First-principles data

InAlO3 (Pm-3m) was studied in MACE-MPA-0 (machine-learned potential), where its Hill-averaged shear modulus GH equals 76.20 GPa, its polycrystalline Young's modulus (Hill) equals 194.7 GPa, its C11 equals 238.7 GPa, its C12 equals 99.76 GPa, its C44 equals 81.04 GPa and its Poisson's ratio (Hill) equals 0.278.

Within optB88-vdW, ZrF4 (zirconium(IV) fluoride) (Ccce) is found to have a computed energy gap of 5.40 eV.

Within DFT-PBEsol, CoPtSi2 (Pmc21) is found to have a cell parameter a of 3.374 angstrom, a lattice parameter b of 5.906 angstrom, a lattice parameter c of 5.275 angstrom, a mass per unit volume of 9.803 g/cc, a mean nearest-neighbor separation of 2.296 angstrom and a distance from silicon to the closest atom in its first coordination shell of 2.265 angstrom.

Ge5Si3 (P3m1) (-0.8% uniaxial deformation along [11-20]) was studied in Tersoff (force field), where its cell volume per atom equals 21.5 A^3/atom.

Within DFT-PBEsol, TaNbN2 (P-6) is found to have a cell volume per atom of 11.2 A^3/atom.

Within DFT-PBE, GaAlN2 (P3m1) ([0001], [1-100] shear strain component = +1.5%) is found to have an elastic strain energy of 0.771 meV/atom and a tangential stress of 1.464 GPa.

InAlBi2 (P3m1) was studied in DFT-PBE, where its computed energy gap equals 0.00 eV.

In3AlP4 (P-43m) (biaxially strained by +2.4% in the (001) plane) was studied in SevenNet-0 (machine-learned potential), where its elastic strain energy equals 8.156 meV/atom and its average of the two in-plane principal stresses (tension taken as positive) equals 2.139 GPa.

HfTi2O6 (P-3m1) was studied in DFT-PBEsol, where its CBM effective mass equals 1.16 m₀.

Within MACE-MPA-0 (machine-learned potential), Ti3MoCN3 (Amm2) (biaxially strained by -3% in the (001) plane) is found to have a cell volume per atom of 9.4 A^3/atom.

Within bond-order (force field), hexagonal cadmium(II) selenide (+1.5% uniaxial deformation along [0001]) is found to have a lowest optical phonon frequency at Γ (imaginary shown as negative) of 56.16 cm⁻¹.

Zn5S2Se2Te (I-4m2) (+3% uniaxial deformation along [001]) was studied in DFT-PBEsol, where its ⟨ε⊥⟩ equals -1.057 %.

Within DFT-PBE, rock-salt scandium(III) nitride (Fm-3m) (remark: without LO-TO splitting) is found to have a highest phonon wavenumber at q = 0 (without LO–TO splitting) of 281 cm⁻¹. Experiment gives ScN (Fm-3m) a highest zone-centre phonon of 340.7 cm⁻¹ (film, spectroscopic ellipsometry).

Mn2AsBr (P3m1) (lattice fixed to that of Mn2PBr) was studied in optB88-vdW, where its DOS at the Fermi level equals 0.472 states/eV per atom, its mean Fermi velocity ⟨vF⟩ equals 1.561 10⁵ m/s and its largest local spin magnetic moment μ_spin equals 3.520 Bohr magnetons.

MgCdZn2O4 (Amm2) (+0.75% uniaxial deformation along [010]) was studied in DFT-PBE (remark: without LO-TO splitting), where its highest phonon wavenumber at q = 0 (without LO–TO splitting) equals 554 cm⁻¹.

GaAl6As7 (I-4m2) was studied in DFT-PBEsol, where its hole conductivity effective mass (directional harmonic mean) equals 0.213 m₀.